Simulation summary

CaZn2P2 (P-3m1) (+1.5% uniaxial strain along [11-20]) was studied in r²SCAN, where its length of lattice vector a equals 4.019 Å, its length of lattice vector c equals 6.793 Å, its mass per unit volume equals 4.032 g/cm3, its mean nearest-neighbour distance equals 2.523 Å, its shortest Zn nearest-neighbour distance equals 2.422 Å and its d_max from Zn to its first coordination shell equals 2.514 Å. Experimentally, unstrained CaZn2P2 (trigonal P-3m1 Zintl phase) has a = 4.038, c = 6.836 Å (powder X-ray diffraction refinement).
NbRh7 (No. 225) was studied in r²SCAN, where its length of lattice vector a equals 7.669 Å, its mass per unit volume equals 11.98 g/cm3 and its mean nearest-neighbour distance equals 2.711 Å.
VAu4 (No. 139) was studied in r²SCAN, where its length of lattice vector a equals 2.853 Å, its length of lattice vector c equals 20.45 Å, its mass per unit volume equals 16.75 g/cm3, its mean nearest-neighbour distance equals 2.784 Å, its shortest Au nearest-neighbour distance equals 2.739 Å and its d_max from Au to its first coordination shell equals 2.973 Å.
Mg2HfZr7Zn2 (No. 107) (+3% uniaxial strain along [001]) was studied in r²SCAN, where its length of lattice vector a equals 4.499 Å, its length of lattice vector c equals 25.94 Å, its mass per unit volume equals 6.301 g/cm3, its mean nearest-neighbour distance equals 3.023 Å, its shortest Hf nearest-neighbour distance equals 2.898 Å and its d_max from Hf to its first coordination shell equals 3.182 Å.